Q: What does DFT (PBE) give for rock-salt europium sulphide (uniaxially strained by -1.6% along [111])?
A: The volume is 24.7 Å³ per atom.
As measured, unstrained EuS (Fm-3m) has a volume of 26.58 Å³/atom (diffraction).